First-principles data

lanthanum iodide (LaI3) in Fm-3m by PET-OMAD-S (machine-learned potential) -> atomic volume 34.1 Å³/atom
AlB2-type scandium diboride by PET-OMat-S (machine-learned potential) -> atomic volume 10.1 Å³/atom [experimental value: volume 10.08 Å³/atom (diffraction)]
hcp zinc in P6_3/mmc by PET-OMat-S (machine-learned potential) -> atomic volume 15.1 Å³/atom [experimental value: volume 15.21 Å³/atom (diffraction)]
HfTaC2 in P4/mmm, 1 + 1 superlattice by GGA-PBEsol -> atomic volume 11.5 Å³/atom
Al2AsP in P-4m2, (3,3) superlattice by PET-OMat-S+D3(BJ) (machine-learned potential) -> atomic volume 21.5 Å³/atom
BaMgS2 in P4/mmm by PET-OMAD-S (machine-learned potential) -> atomic volume 26.2 Å³/atom
CdAg in Pm-3m by GGA-PBEsol -> atomic volume 18.1 Å³/atom [experimental value: volume 18.46 Å³/atom (diffraction)]
chalcopyrite copper indium diselenide in I-42d by GGA-PBEsol -> atomic volume 24.1 Å³/atom [experimental value: volume 24.30 Å³/atom (293 K, diffraction)]
MgZnSe2 in R-3m by GGA-PBE -> atomic volume 20.2 Å³/atom
osmium diantimonide (OsSb2) in Pnnm by PET-OMAD-S (machine-learned potential) -> atomic volume 21.2 Å³/atom [experimental value: volume 21.26 Å³/atom (diffraction)]
Hg4SeS3 in P-43m by GGA-PBE -> atomic volume 27.9 Å³/atom
In3STe2 in P-3m1 by PET-OMAD-S (machine-learned potential) -> atomic volume 26.6 Å³/atom
W3Re2 in R-3m by GGA-PBEsol -> atomic volume 15.3 Å³/atom
AlCu in R-3m by EAM (force field) (remark: doubtful: it relaxed to a cell whose proportions differ from the given one's by over 8%) -> atomic volume 14.4 Å³/atom [experimental value: AlCu (C2/m): volume 14.03 Å³/atom (diffraction)]
Zr2Ga in I4/mcm by DFT-LDA -> atomic volume 19.2 Å³/atom [experimental value: volume 20.39 Å³/atom (diffraction)]
CaAu5 in F-43m by PET-OMat-S (machine-learned potential) -> atomic volume 20.2 Å³/atom
TiTaCu2 in Pmmm by GGA-PBEsol -> atomic volume 14.1 Å³/atom
Zr2Ni in I4/mcm by EAM (force field) -> atomic volume 17.8 Å³/atom [experimental value: volume 18.47 Å³/atom (diffraction)]
gold (Au) by GGA-PBEsol -> atomic volume 17.0 Å³/atom [experimental value: volume 16.96 Å³/atom (diffraction)]
Nb2Si in P-3m1 by GGA-PBEsol -> atomic volume 17.2 Å³/atom
HfMoN in P3m1 by r²SCAN -> atomic volume 13.7 Å³/atom
aluminum (Al), biaxial ε∥ = +0.75%, (001) plane by EAM (force field) -> atomic volume 16.7 Å³/atom [experimental value: unstrained Al (Fm-3m): volume 16.41 Å³/atom (diffraction)]
MoVC2 in R-3m by PET-MAD-S 1.6 (machine-learned potential) -> atomic volume 9.7 Å³/atom
VWSi4 in P4/mmm by r²SCAN -> atomic volume 13.0 Å³/atom
NbRuSi2 in I-4m2 by GGA-PBEsol -> atomic volume 14.0 Å³/atom
CaZn2Sb2 in P-3m1, biaxial ε∥ = -1%, (0001) plane by SevenNet-l3i5 (machine-learned potential) -> atomic volume 26.0 Å³/atom [experimental value: unstrained CaZn2Sb2 (P-3m1): volume 25.50 Å³/atom (diffraction)]
NaRhO2 in R-3m by GGA-PBEsol -> atomic volume 13.2 Å³/atom
FeB-type titanium monosilicide by r²SCAN -> atomic volume 14.7 Å³/atom
NiAgCu2 in I4/mmm by GGA-PBEsol -> atomic volume 12.4 Å³/atom
Ge3Si in P3m1, biaxial ε∥ = -1.5%, (0001) plane by GFN1-xTB (tight binding) -> atomic volume 23.2 Å³/atom
B2AlN3 in I-4m2 by GGA-PBEsol -> atomic volume 7.3 Å³/atom
YCu in Pm-3m by GGA-PBE -> atomic volume 21.1 Å³/atom